{"compound": "BiCrS2", "space_group": "P21/m, no. 11", "method": "r²SCAN+rVV10", "mean atomic volume [Å³ per atom]": 21.5}
{"compound": "ordered ZnSe0.8S0.2", "space_group": "R3m, no. 160", "method": "DFT (r2SCAN)", "mean atomic volume [Å³ per atom]": 22.1}
{"compound": "ordered Hf0.75Ti0.25N", "space_group": "R-3m, no. 166", "method": "DFT (r2SCAN)", "mean atomic volume [Å³ per atom]": 11.1}
{"compound": "Ba2NiO4", "space_group": "I4/mmm, no. 139", "method": "r²SCAN+U", "mean atomic volume [Å³ per atom]": 14.8}
{"compound": "Fe0.233Nb0.767B", "space_group": "Cmcm, no. 63", "system": "random substitutional alloy", "method": "DFT (r2SCAN)", "mean atomic volume [Å³ per atom]": 10.9}
{"compound": "Nb0.75Mn0.25Rh", "space_group": "P4/mmm", "system": "random alloy", "method": "DFT (r2SCAN)", "mean atomic volume [Å³ per atom]": 15.3}
{"compound": "YPuBr5", "space_group": "P21/m, no. 11", "method": "r²SCAN+rVV10", "mean atomic volume [Å³ per atom]": 29.9}
{"compound": "Ag2O3", "space_group": "Fdd2, no. 43", "method": "DFT (r2SCAN)", "mean atomic volume [Å³ per atom]": 12.5, "measured": "volume = 12.36 Å³/atom (diffraction)"}
{"compound": "Pa2N3Cl", "space_group": "C2/m, no. 12", "method": "r²SCAN+rVV10", "mean atomic volume [Å³ per atom]": 17.3}
{"compound": "(Sr0.25Ca0.75)2CuO3", "space_group": "Immm, no. 71", "system": "random substitutional alloy", "method": "DFT (r2SCAN)", "mean atomic volume [Å³ per atom]": 12.9}
{"compound": "Ru0.75Co0.25Si", "space_group": "P213, no. 198", "system": "random substitutional alloy", "method": "DFT (r2SCAN)", "remark": "Its Co was calculated without spin, though such an ion may have a moment. In our three tests the state with spin was the lower, so these values may be a wrong state's", "mean atomic volume [Å³ per atom]": 12.5}
{"compound": "BiSb3Te3", "space_group": "R-3m, no. 166", "system": "random substitutional alloy", "method": "r²SCAN+rVV10", "mean atomic volume [Å³ per atom]": 32.9}
{"compound": "AgGa(Te0.25S0.75)2", "space_group": "I-42d, no. 122", "system": "random substitutional alloy", "method": "r²SCAN+rVV10", "mean atomic volume [Å³ per atom]": 23.2}
{"compound": "Y1.792In0.208O3", "space_group": "Ia-3", "system": "random alloy", "method": "DFT (r2SCAN)", "mean atomic volume [Å³ per atom]": 14.8}
{"compound": "Mg2Co2AgZn5", "space_group": "P4/mbm", "method": "DFT (r2SCAN)", "mean atomic volume [Å³ per atom]": 14.9}
{"compound": "ZnGeAs0.214P1.786", "space_group": "I-42d", "system": "random alloy", "method": "DFT (r2SCAN)", "mean atomic volume [Å³ per atom]": 20.2}
{"compound": "Tl2PdI4Br2", "space_group": "C2/m, no. 12", "method": "r²SCAN+rVV10", "mean atomic volume [Å³ per atom]": 33.5}
{"compound": "In3SCl7", "space_group": "P3m1", "method": "r²SCAN+rVV10", "mean atomic volume [Å³ per atom]": 25.6}
{"compound": "AgVP2S6", "space_group": "P2/c, no. 13", "method": "r²SCAN+rVV10", "mean atomic volume [Å³ per atom]": 20.5, "measured": "volume = 20.47 Å³/atom (diffraction)"}
{"compound": "Sn3Se3S", "space_group": "P21/m, no. 11", "method": "r²SCAN+rVV10", "mean atomic volume [Å³ per atom]": 26.2}
{"compound": "AsTeBr", "space_group": "P3m1", "method": "r²SCAN+rVV10", "mean atomic volume [Å³ per atom]": 28.7}
{"compound": "TiSeS", "space_group": "P63mc, no. 186", "method": "r²SCAN+rVV10", "mean atomic volume [Å³ per atom]": 21.1}
{"compound": "TaRuTe4", "space_group": "Pmn21, no. 31", "method": "r²SCAN+rVV10", "mean atomic volume [Å³ per atom]": 26.0}
{"compound": "Na8GeAs4", "space_group": "Fd-3m", "method": "DFT (r2SCAN)", "mean atomic volume [Å³ per atom]": 24.9}
{"compound": "PtAu", "space_group": "P-3m1, no. 164", "method": "DFT (r2SCAN)", "mean atomic volume [Å³ per atom]": 16.4}
{"compound": "CoCu3Al4", "space_group": "P4/mmm, no. 123", "method": "DFT (r2SCAN)", "mean atomic volume [Å³ per atom]": 12.5}
{"compound": "Ag3MnBr8", "space_group": "C2/m, no. 12", "method": "r²SCAN+U+rVV10", "mean atomic volume [Å³ per atom]": 27.1}
{"compound": "Ca0.2Sr0.8Ni4O8", "space_group": "R-3m, no. 166", "system": "random substitutional alloy", "method": "r²SCAN+U", "mean atomic volume [Å³ per atom]": 12.6}
{"compound": "Cs2RbLuCl6", "space_group": "Fm-3m", "method": "r²SCAN+rVV10", "mean atomic volume [Å³ per atom]": 35.1}
{"compound": "Na3Cd2AsO6", "space_group": "C2/m", "method": "DFT (r2SCAN)", "mean atomic volume [Å³ per atom]": 11.9}
{"compound": "Na2SrCd2", "space_group": "I4/mmm", "method": "DFT (r2SCAN)", "mean atomic volume [Å³ per atom]": 31.9}
{"compound": "Cu2Zn0.625Mg0.375SiS4", "space_group": "Pmn21", "system": "random alloy", "method": "DFT (r2SCAN)", "mean atomic volume [Å³ per atom]": 18.2}